| crystal | space group | case | method | remark | result | observed |
|---|---|---|---|---|---|---|
| 1T-FeCl2 | - | input structure in space group C2/m | rev-vdW-DF2 | - | calculated band gap Eg 0.0 eV | - |
| In6S2Se3Te4 | Cm | - | PBE+D3(BJ) | - | enthalpy of formation -0.4 eV per atom | - |
| NbRu2Al | P4/mmm | sheared by +4.5% between the [110] and [001] axes | PET-OMAD-S (machine-learned potential) | - | min. optical phonon freq. at Γ (imag. as negative) 161.8 cm⁻¹ | - |
| AlBN2 | R3m | - | HSE06 hybrid DFT | - | calculated band gap Eg 4.5 eV | - |
| ordered PtNiGa1.5Al1.5 | Pm | ε_biax = +1.5% in the (001) plane | RPBE | - | near-Fermi-level density of states (DOS, window half-width ≈ 0.2 eV) 0.234 states/eV per atom; strain-induced change in total energy 5.149 meV per atom; mean in-plane stress σ∥ (positive = tensile) 3.379 GPa | - |
| MoN | P63/mmc | uniaxially strained by +0.8% along [0001] | MACE-MPA-0 (machine-learned potential) | - | strain-induced change in total energy 1.444 meV per atom; σ (uniaxial, tension positive) 5.792 GPa | - |
| Na6Cl5I | Cmmm | ε_biax = +1% in the (001) plane | PET-MAD-S 1.6 (machine-learned potential) | - | average volume per atom 24 A^3/atom | - |
| nickeline (NiAs) | P63/mmc | uniaxially strained by +2.25% along [11-20] | DFT-LDA | - | average volume per atom 14 A^3/atom | unstrained NiAs (P63/mmc): volume = 14.07 Å³/atom (diffraction) |
| Ba3Ti2SnO9 | Cmmm | +2.4% strain along [100], no Poisson relaxation | r2SCAN meta-GGA | - | electron effective mass m* 2.18 m₀ | - |
| SnSi11 | Cm | ε_biax = +3% in the (001) plane | GFN1-xTB (tight binding) | - | average volume per atom 23 A^3/atom | - |
| ordered MoGe0.5Si1.5 | Amm2 | uniaxially strained by +1.6% along [100] | DFT (PBE) | - | near-Fermi-level density of states (DOS, window half-width ≈ 0.2 eV) 0.089 states/eV per atom | - |
| 1T-HfS2 | - | - | PBE0 | - | calculated band gap Eg 2.4 eV | band gap = 1.99 eV (1T, CdI2-type, 300 K, optical absorption) |
| Pb2TiNbO6 | P4/mmm | -2.25% biaxial strain parallel to (001), zero out-of-plane strain | DFT (PBE) | - | near-Fermi-level density of states (DOS, window half-width ≈ 0.2 eV) 0.234 states/eV per atom; strain-induced change in total energy 19.21 meV per atom; mean in-plane stress σ∥ (positive = tensile) -10.69 GPa | - |
| 24R-SiC | R3m | sheared by +3% between the [1-100] and [0001] axes | DFT (PBE) | - | strain-induced change in total energy 4.737 meV per atom; σ_shear 4.803 GPa | - |
| LiNbO3 | P4mm | - | HSE06 hybrid DFT | - | calculated band gap Eg 3.4 eV | LiNbO3 (R3c): band gap = 3.88 eV (UV absorption edge) |
| YSc2InN4 | I4/mmm | - | DFT (PBEsol) | - | average volume per atom 12 A^3/atom | - |
| Sr3Mn2SbO8 | Pmm2 | - | PBE+U | - | unit cell dimension a 3.864 Å; cell parameter along the b axis 12.66 Å; c lattice constant 3.901 Å | - |
| cubic PbTiO3 | - | - | SCAN | - | average volume per atom 12 A^3/atom | PbTiO3 (P4mm): volume = 12.66 Å³/atom (90 K, diffraction) |
| TaPt2S4Se2 | P-3m1 | in the unit cell of TaSn2S4Se2 | PBE+D3(BJ) | - | calculated band gap Eg 0.0 eV | - |
| Co2IrSi6 | I4/mmm | - | SevenNet-0 (machine-learned potential) | - | bulk modulus K 163 GPa | - |
| In2AlP2As | P3m1 | - | PBE+D3 | - | C13 35.36 GPa; C33 126.9 GPa; C44 27.52 GPa; Poisson's ratio (Voigt–Reuss–Hill average) 0.285; theoretical Vickers hardness (Hv, empirical model) 4.887 GPa; speed of sound (longitudinal, polycrystalline) 4.976 km s⁻¹ | - |
| AlBNAs | Pmm2 | - | LAK | doubtful: it includes the strain energy of another functional's geometry | enthalpy of formation -0.2 eV per atom | - |
| NbWS3Te | P3m1 | - | PBE+D3(BJ) | - | near-Fermi-level density of states (DOS, window half-width ≈ 0.2 eV) 0.733 states/eV per atom | - |
| beta-Ta | P42/mnm | ε_biax = +1% in the (001) plane | DFT (PBE) | - | unit cell dimension a 10.35 Å; c lattice constant 5.287 Å; ρ 15.93 g/cm^3; average nearest-neighbor distance 2.744 Å; shortest bond length from Ta to its first coordination sphere 2.639 Å; first-shell Ta bond distance (max.) 3.394 Å | unstrained Ta (tetragonal beta-uranium type, P42/mnm): a = 10.194, c = 5.313 Å (X-ray diffraction); unstrained Ta (β, P42/mnm): density = 16.326 g/cm³ |
| In2B3Sb5 | R3m | - | PET-OMat-S (machine-learned potential) | without LO-TO splitting | highest Γ-point phonon frequency 584 cm⁻¹ | - |
| RuCu2 | Fm-3m | - | r2SCAN meta-GGA | - | largest on-site spin moment 1.632 μ_B | - |
| Hf2Ti2CN3 | Cm | ε_biax = +1.6% in the (001) plane | revTPSS | - | near-Fermi-level density of states (DOS, window half-width ≈ 0.2 eV) 0.357 states/eV per atom | - |
| BaTaPO2 | P4/mmm | - | DFT (PBEsol) | - | average volume per atom 17 A^3/atom | - |
| ordered PtNiGe0.5Si1.5 | Pm | uniaxially strained by +1.2% along [001] | DFT (PBE) | - | average volume per atom 14 A^3/atom | - |
| Ga2Al4SbAs5 | P3m1 | - | DFT (PBEsol) | - | ρ 4.309 g/cm^3; average nearest-neighbor distance 2.478 Å; unit cell dimension a 4.058 Å; c lattice constant 20.09 Å; average Sb-site bond length (4 nearest neighbors) 2.604 Å | - |
| MoV3O8 | C2/m | - | BLYP | - | near-Fermi-level density of states (DOS, window half-width ≈ 0.4 eV) 0.591 states/eV per atom; spin polarisation of the electronic states near the Fermi level 59.48 %; largest on-site spin moment 1.344 μ_B | - |
| Ru2Co2CuAl3 | P2/m | ε_biax = -1.5% in the (001) plane | DFT (PBE) | - | calculated band gap Eg 0.0 eV | - |